Calculated properties

With DFT (PBE), we obtain for Zr3Si5C8 (No. 156) (+2% uniaxial strain along [0001], other dimensions held) a mean distance to the closest neighbouring atom of 1.976 angstrom, a minimum distance from C to its nearest neighbors of 1.892 angstrom and a d_max from C to its first coordination shell of 2.127 angstrom.

With DFT-LDA, we obtain for alpha-MgSO4 (-1.5% uniaxial strain along [010]) a calculated band-gap energy of 5.61 eV.

Calculations on K2PtH6 (No. 225) with MACE-MPA-0 (machine-learned potential) yield a cell volume per atom of 15.0 Å^3/atom.

With optB88-vdW, we obtain for Ta2NbAsO10 (No. 38) a calculated band-gap energy of 3.05 eV.

With DFT (PBEsol), we obtain for Ta5N6 (No. 193) (+1.5% biaxial strain in the (10-10) plane) an electronic DOS in a window of about ±0.4 eV centered on the Fermi energy of 0.278 states/eV per atom, an E_strain of 9.109 meV per atom and a direction-averaged in-plane stress σ_ip (positive for tension) of 8.955 GPa.

With DFT (PBE), we obtain for Li2VNbO6 (No. 148) a harmonic mean of the directional hole effective masses of 2.046 m_e, a shear modulus (VRH average) of 99.71 GPa, a Young's modulus (Voigt–Reuss–Hill average) of 242.9 GPa, an elastic constant C11 of 278.0 GPa and an elastic constant C12 of 57.58 GPa.

With GFN1-xTB (tight binding), we obtain for In5NP3As (No. 9) (Cc order with 47% unlike pairs) a cell volume per atom of 24.6 Å^3/atom.

With r2SCAN meta-GGA, we obtain for LiSbS2 (No. 123) an energy difference ΔE with respect to the P3m1 phase of -56.50 meV per atom.

With DFT (PBEsol), we obtain for W5Mo2N7 (No. 187) a calculated band-gap energy of 0.00 eV.

Calculations on LaSnAlTiO6 (F-43m) (-3.6% uniaxial strain along [001]) with PET-OMAD-S (machine-learned potential) yield a cell volume per atom of 11.2 Å^3/atom.

Calculations on tetragonal InTe (No. 140) (-1.5% uniaxial strain along [110]) with DFT (PBE) (remark: doubtful) yield a lowest zone-center optical phonon frequency (negative if imaginary) of -82.58 cm^-1.

Calculations on Sn2GeC (No. 115) (+1% biaxial strain in the (001) plane) with DFT (PBE) yield a cell volume per atom of 22.8 Å^3/atom.

Calculations on rock salt TlCl with DFT (PBEsol) yield a calculated band-gap energy of 2.09 eV. Experiment gives TlCl (Pm-3m) a band gap of 3.22 eV (indirect).

With HSE06@PBE, we obtain for a freestanding sheet of SnBiInTe4 (+1.5% biaxial strain in its plane) (remark: doubtful) an IP of 5.16 eV.

Calculations on SrBaRhO4 (No. 107) (-1.2% biaxial strain in the (001) plane) with DFT (PBEsol) (remark: doubtful) yield an electronic DOS in a window of about ±0.2 eV centered on the Fermi energy of 0.502 states/eV per atom, a spin polarisation in the vicinity of the Fermi level of -26.38 % and a largest on-site spin moment of 0.517 Bohr magnetons.

With DFT (PBEsol), we obtain for 2H-CuGaO2 (P63/mmc) (remark: without LO-TO splitting) a highest phonon wavenumber at q = 0 (without LO–TO splitting) of 749 cm^-1. Measurements on CuGaO2 (rhombohedral delafossite, R-3m) find a highest zone-centre phonon of 729 cm⁻¹ (Raman spectroscopy).

Calculations on rhombohedral BaTiO3 (+2.4% biaxial strain in the (0001) plane) with DFT (PBE) (remark: without LO-TO splitting) yield a highest phonon wavenumber at q = 0 (without LO–TO splitting) of 534 cm^-1. In experiments on unstrained BaTiO3 (R3m), the highest zone-centre phonon is 522 cm⁻¹ (single crystal, Raman scattering).

Calculations on hexagonal LaBr3 with r2SCAN meta-GGA yield a unit-cell parameter a of 8.071 angstrom, a c lattice constant of 4.507 angstrom, a ρ of 4.945 g/cm3 and a mean distance to the closest neighbouring atom of 3.101 angstrom. Experimentally, LaBr3 (P63/m) has a = 7.965, c = 4.512 Å and a density of 5.1 g/cm³.

Calculations on Ce3ZrO8 (No. 123) with PBE+U yield a shear modulus (VRH average) of 73.71 GPa, a Young's modulus (Voigt–Reuss–Hill average) of 196.2 GPa, an elastic constant C11 of 295.0 GPa, an elastic constant C12 of 178.7 GPa and an elastic constant C13 of 104.2 GPa.

With MS2, we obtain for YSc2Al2N5 (No. 160) (at 3 GPa) a calculated band-gap energy of 0.60 eV.

Calculations on Zn4SSeTe2 (No. 156) with Stillinger-Weber (force field) yield a bulk modulus B_0 of 86 GPa.

With DFT (PBEsol), we obtain for c-Na3SbS4 (+6.75% shear strain between [001] and [110]) an E_strain of 1.151 meV per atom and a τ of 0.301 GPa.

With LAK, we obtain for PbSrTi2O6 (No. 99) (remark: doubtful) an average electron effective mass of 0.73 m_e.

With r2SCAN meta-GGA, we obtain for LiAlSe2 (No. 33) a formation energy of -1.28 eV/atom.

Calculations on W2MoSi6 (No. 21) (-1% biaxial strain in the (001) plane) with DFT (PBEsol) yield a d_max from W to its first coordination shell of 2.636 angstrom and an ε_zz (z normal to the (001) plane) of 0.657 %.

Calculations on γ-AlH3 (-1.5% biaxial strain in the (010) plane) with DFT (PBEsol) yield a unit-cell parameter a of 5.344 angstrom, a b-axis lattice constant of 7.414 angstrom, a c lattice constant of 5.665 angstrom, a ρ of 1.332 g/cm3, a mean distance to the closest neighbouring atom of 1.703 angstrom and a minimum distance from Al to its nearest neighbors of 1.677 angstrom. In experiments on AlH3 (Pnnm), a = 5.381, b = 7.356, c = 5.775 Å (293 K, diffraction, on the paper's own axes). In experiments on unstrained AlH3 (R-3c), the density is 1.48 g/cm³.

Calculations on Ta3SbO10 (No. 6) with PBE+U yield a calculated direct band gap of 2.323 eV.

Calculations on HfMoSi2C4 (P3m1) (-3% biaxial strain in the (0001) plane) with r2SCAN meta-GGA yield a unit-cell parameter a of 3.127 angstrom, a c lattice constant of 11.15 angstrom, a ρ of 6.660 g/cm3, a mean distance to the closest neighbouring atom of 1.931 angstrom, a minimum distance from Hf to its nearest neighbors of 2.058 angstrom and a d_max from Hf to its first coordination shell of 2.233 angstrom.

Calculations on WZ AlAs with CHGNet 0.3.0 (machine-learned potential) yield a cell volume per atom of 23.5 Å^3/atom. Experimentally, AlAs (F-43m) has a volume of 22.67 Å³/atom (diffraction).

Calculations on Sc3Co2Ge2Si (No. 63) with DFT (PBE) yield a cell volume per atom of 16.4 Å^3/atom.

With RPBE, we obtain for Pb2ScNbO6 (No. 38) a cell volume per atom of 14.8 Å^3/atom.

Calculations on CdMg3S3Te (No. 156) with PET-OMAD-S (machine-learned potential) yield a lowest zone-center optical phonon frequency (negative if imaginary) of 32.17 cm^-1.